{"compound": "AgAsS", "space_group": "Pnma", "method": "r²SCAN", "enthalpy of formation [eV/atom]": -0.13}
{"compound": "Na₂Cd₂F₄BrCl", "space_group": "I4mm", "method": "GGA-PBEsol", "computed band-gap energy [eV]": 2.74}
{"compound": "SrGaAlS₄", "space_group": "P4/nbm", "method": "GGA-PBEsol", "volume [A^3/atom]": 22.9}
{"compound": "KBaBiI6", "space_group": "P312", "method": "r2SCAN+SOC", "volume [A^3/atom]": 51.4}
{"compound": "As₂CuO₄", "space_group": "P4/ncc", "method": "HISS", "remark": "not the ground state", "maximum site-projected spin moment [μB]": 0.749}
{"compound": "In₂Ga₂AsSb₃", "space_group": "P4̄m2", "method": "GGA-PBEsol", "frequency of the lowest Γ-point optical mode (negative values denote imaginary frequencies) [cm^-1]": 40.21}
{"compound": "YNb₂B₆", "space_group": "P6/mmm", "method": "GGA-PBEsol", "volume [A^3/atom]": 9.8}
{"compound": "Si (silicon)", "space_group": "Ia3̄", "system": "at 1.5 GPa", "method": "PET-MAD-S 1.6 (machine-learned potential)", "remark": "metallic, and in good metals electrons carry most of the heat; the lattice part leaves out scattering by electrons, so may be too high", "average lattice thermal conductivity at room temperature [W m⁻¹ K⁻¹]": 36.12, "Tr(κ_L)/3 at room temperature with zero isotopic mass variance [W m⁻¹ K⁻¹]": 37.24, "observed": "Si (Ia-3) at ambient pressure: thermal conductivity = 20 W/(m K) (polycrystal, 300 K, measured total)"}
{"compound": "InB₃P₂Sb₂", "space_group": "Cmm2", "method": "optPBE-vdW", "average DOS within approximately ±0.2 eV of the Fermi level [states/eV per atom]": 0.452}
{"compound": "SrCd₄", "space_group": "I4/mmm", "method": "HSE06", "enthalpy of formation [eV/atom]": -0.24}
{"compound": "LiLa2O3H", "space_group": "Immm", "method": "MACE-MPA-0 (machine-learned potential)", "enthalpy of formation [eV/atom]": -2.69}
{"compound": "YAgSn₂S₄", "space_group": "P2/m", "method": "TM", "computed min. direct gap [eV]": 0.774}
{"compound": "SrZnO₂ (strontium zinc oxide)", "space_group": "R3̄m", "method": "GGA-PBEsol", "remark": "without LO-TO splitting", "highest Γ-point phonon frequency [cm^-1]": 759}
{"compound": "AlB3N4", "space_group": "P-4m2", "method": "HSE06+BSE", "refractive index at λ = 589 nm from the Bethe–Salpeter equation": 2.159}
{"compound": "Ba2LaNbO6", "space_group": "R-3", "system": "-0.8% biaxial strain in the (0001) plane", "method": "MACE-MPA-0 (machine-learned potential)", "E_strained − E_unstrained [meV atom⁻¹]": 1.354, "mean in-plane stress (negative in compression) [GPa]": -1.619}
{"compound": "antiperovskite Co₃PdN", "method": "vdW-DF-cx", "remark": "doubtful: it includes the strain energy of another functional's geometry", "enthalpy of formation [eV/atom]": -0.13}
{"compound": "NaAlAsH", "space_group": "P63mc", "system": "at 3 GPa", "method": "r²SCAN", "remark": "without LO-TO splitting", "highest Γ-point phonon frequency [cm^-1]": 1732}
{"compound": "tetragonal scheelite lutetium niobate", "method": "HSE06", "volume [A^3/atom]": 12.0}
{"compound": "LaPdAs", "space_group": "F4̄3m", "system": "on the lattice of LaPdSb", "method": "HSE06", "⟨d_NN⟩ [Å]": 2.949, "mean distance between the arsenic site and the 4 closest atoms [Å]": 2.949}
{"compound": "MgY2F8", "space_group": "C2/m", "method": "GGA-PBEsol", "remark": "without LO-TO splitting", "highest Γ-point phonon frequency [cm^-1]": 593}
{"compound": "IrCo4", "space_group": "I4/m", "method": "PBEsol+DMFT", "computed band-gap energy [eV]": 0.00}
{"compound": "Y₂ZrScP₂", "space_group": "Immm", "method": "PET-OMAD-S (machine-learned potential)", "frequency of the lowest Γ-point optical mode (negative values denote imaginary frequencies) [cm^-1]": 130.4}
{"compound": "Nb2S", "space_group": "P4/nmm", "system": "+2% uniaxial strain along [110]", "method": "PBEsol+DMFT", "computed band-gap energy [eV]": 0.00}
{"compound": "Al₄P₃As", "space_group": "P3m1", "method": "GFN1-xTB (tight binding)", "bulk modulus B [GPa]": 69}
{"compound": "InGa2AlN2P2", "space_group": "Pm", "method": "r2SCAN+rVV10+SOC", "computed band-gap energy [eV]": 0.00}
{"compound": "hcp nickel", "system": "+3% shear strain between [1-100] and [11-20]", "method": "HSE12", "remark": "without LO-TO splitting", "highest Γ-point phonon frequency [cm^-1]": 251}
{"compound": "Ag₂MnPbTe₄", "space_group": "I4̄2m", "method": "WC", "average DOS within approximately ±0.2 eV of the Fermi level [states/eV per atom]": 0.460, "spin polarization near the Fermi level [%]": 37.91, "maximum site-projected spin moment [μB]": 3.963}
{"compound": "Na₂PbOTe", "space_group": "P4/mmm", "method": "vdW-DF2", "C13 [GPa]": 22.19, "C33 [GPa]": 78.99, "C44 [GPa]": 19.15, "median photon energy of the optical transitions [eV]": 2.253, "Poisson's ratio (Voigt–Reuss–Hill average)": 0.259, "longitudinal sound velocity v_l (polycrystalline) [km s⁻¹]": 3.560}
{"compound": "Cd6SSe2Te3", "space_group": "P3m1", "method": "PET-OMAD-S (machine-learned potential)", "remark": "without LO-TO splitting", "highest Γ-point phonon frequency [cm^-1]": 266}
{"compound": "Ag₂TaPO₆", "space_group": "P1̄", "method": "GGA-PBEsol", "static dielectric constant κ": 13.4}
{"compound": "BaSrCu₃O₅", "space_group": "Amm2", "system": "-1% biaxial strain in the (001) plane", "method": "MACE-MPA-0 (machine-learned potential)", "volume [A^3/atom]": 14.4}
{"compound": "rock-salt cesium fluoride", "method": "GGA-PBEsol", "longitudinal sound velocity v_l (polycrystalline) [km s⁻¹]": 2.916, "polycrystalline shear wave velocity [km s⁻¹]": 1.515, "Debye temperature from elastic constants [K]": 169.5, "observed": "Debye temperature = 245 K"}